Q: What does CAM-B3LYP give for Mg6TiO8 in #225?
A: The lowest optical phonon frequency at Γ (imaginary shown as negative) is 190.1 1/cm.

Q: What does mBEEF give for Mn2CoPt2Pd3 in #38?
A: The magnetization M is 1.45 Bohr magnetons per atom.

Task: estimate the r2SCAN result for ordered Cs0.25K0.25Na0.5MgP in #107 (remark: doubtful).
Answer: hole effective mass (harmonic mean over directions) 0.774 m_e

Task: estimate the WC result for PuGa2 in #191 (biaxially strained by +2.25% in the (11-20) plane).
Answer: magnetization M 1.87 Bohr magnetons per atom

Q: What does r2SCAN give for Heusler TiCo2Al in Fm-3m (+1% uniaxial strain along [001])?
A: The calculated band gap is 0.00 eV.

Q: What does GAM give for elemental tantalum in #229 (biaxially strained by -0.5% in the (111) plane)?
A: The V/N is 18.2 A^3/atom.
In experiments on unstrained Ta (Im-3m), the volume is 18.01 Å³/atom (diffraction).

Task: estimate the rMS-RPBEl result for Pt3Ni5 in #160 (NSP calculation).
Answer: D(E) averaged from about 0.4 eV below to about 0.4 eV above EF 1.881 states/eV per atom

Q: What does r2SCAN+D3(BJ) give for Hf4SnS7Se3 in #156 (+2.4% strain applied along the [11-20] axis)?
A: The calculated band gap is 0.75 eV.

Q: What does PBEsol give for MnNiGa2 in #123?
A: The K0 is 164 GPa.

Task: estimate the r2SCAN result for Y3InN2 in #194 (under 16 GPa).
Answer: V/N 16.9 A^3/atom

Task: estimate the WC result for CaYSe2 in #166 (biaxially strained by +4.5% in the (0001) plane).
Answer: R at 589 nm 10.27 %, refractive index at 589 nm 1.747, Im(ñ) at 589 nm 0.491, refractive index at 193 nm 1.848 and Im(ñ) at 193 nm 2.099

Task: estimate the r2SCAN result for Sn2HgZn2Se5 in R3m.
Answer: E_f -0.43 eV atom⁻¹

Task: estimate the PBEsol result for Hf4Mn in #87 (keeping the Ta4Mn lattice).
Answer: c33 328.7 GPa, c44 66.29 GPa, Poisson's ratio (Hill) 0.344, polycrystalline longitudinal sound velocity 4.399 km s⁻¹, aggregate shear-wave velocity VS 2.143 km s⁻¹ and Debye temperature ΘD from the average sound velocity 283.3 K

Q: What does HSE06 give for Hf2Se3 in #12 (keeping the Hf2S3 lattice)?
A: The calculated band gap is 0.00 eV.

Task: estimate the v2-sregTM result for Ta4CrW3N4 in #107 (biaxially strained by +3% in the (001) plane).
Answer: D(E) averaged from about 0.4 eV below to about 0.4 eV above EF 0.337 states/eV per atom

Q: What does HSE06 give for FeCoPd6 in #123 (biaxially strained by -2.25% in the (001) plane)?
A: The D(E) averaged from about 0.2 eV below to about 0.2 eV above EF is 0.469 states/eV per atom, the spin polarization around the Fermi energy is -54.74 % and the largest local magnetic moment (spin contribution) is 3.771 Bohr magnetons.

Task: estimate the MS-PBEl result for Co2PtIr2Al3 in #25 (remark: doubtful: it includes the strain energy of another functional's geometry).
Answer: E_f -0.51 eV atom⁻¹

Task: estimate the r2SCAN+rVV10 result for V4Mn5O12 in #15.
Answer: D(E) averaged from about 0.4 eV below to about 0.4 eV above EF 0.365 states/eV per atom, spin polarization around the Fermi energy 99.73 % and largest local magnetic moment (spin contribution) 4.124 Bohr magnetons

Task: estimate the HISS result for SrCaPt6Al4 in P6/mmm.
Answer: calculated band gap 0.00 eV

Q: What does PET-OMat-S (machine-learned potential) give for Cd3Hg3S2Te4 in #156?
A: The lowest optical phonon frequency at Γ (imaginary shown as negative) is 15.78 1/cm.

Q: What does r2SCAN give for ordered In0.5Al0.5P0.25As0.75 in #65?
A: The V/N is 20.3 A^3/atom.

Task: estimate the r2SCAN+D3(BJ) result for niobium(V) oxytriiodide in #5.
Answer: V/N 31.6 A^3/atom

Q: What does r2SCAN give for dimanganese nitride in #194?
A: The V/N is 8.6 A^3/atom.

Q: What does WC give for RbZnInCl6 in P312?
A: The calculated minimum direct energy gap is 3.731 eV.

Q: What does HSE06 give for CZSiS in #7 (biaxially strained by -1.5% in the (001) plane)?
A: The unit-cell edge length a is 6.050 Å, the unit-cell parameter b is 6.311 Å, the lattice parameter c is 9.662 Å, the mass density is 4.023 g/cm3, the average distance from each atom to its closest neighbor is 2.193 Å and the shortest center-to-vertex distance in the S coordination polyhedron is 2.125 Å.
In the lab, Cu2ZnSiS4 (Pc) shows a = 6.134 Å (synchrotron powder X-ray diffraction, on the paper's own axes). In the lab, unstrained Cu2ZnSiS4 (orthorhombic, Pmn21) shows a density of 3.94 g/cm³.

Task: estimate the r2SCAN result for MoRh8 in #139 (biaxially strained by -1% in the (001) plane).
Answer: V/N 13.8 A^3/atom

Q: What does SCAN+rVV10 give for ordered Mg0.25Hg0.5Zn0.25S in #160?
A: The effective mass of electrons is 0.11 m_e.

Task: estimate the r2SCAN result for ZnHg2S3 in #9.
Answer: hole effective mass (harmonic mean over directions) 0.202 m_e and optical transition energy (median) 4.498 eV

Task: estimate the PBEsol result for VCo in #221 (+3% strain along [111], no Poisson relaxation).
Answer: orbital moment m_orb of the most strongly magnetic element 0.039 Bohr magnetons, strain energy 10.98 meV/atom and uniaxial stress (tension positive) 9.862 GPa

Task: estimate the rVV10 result for C5H4O3 in P21/c (at 8 GPa).
Answer: calculated band gap 2.89 eV

Q: What does AM05 give for ZrTiPd2Si2 in R3m (+1.6% biaxial strain in the (11-20) plane)?
A: The hole effective mass (harmonic mean over directions) is 0.733 m_e.

Q: What does SevenNet-l3i5 (machine-learned potential) give for In4SiS4 in #9?
A: The E_f is -0.47 eV atom⁻¹.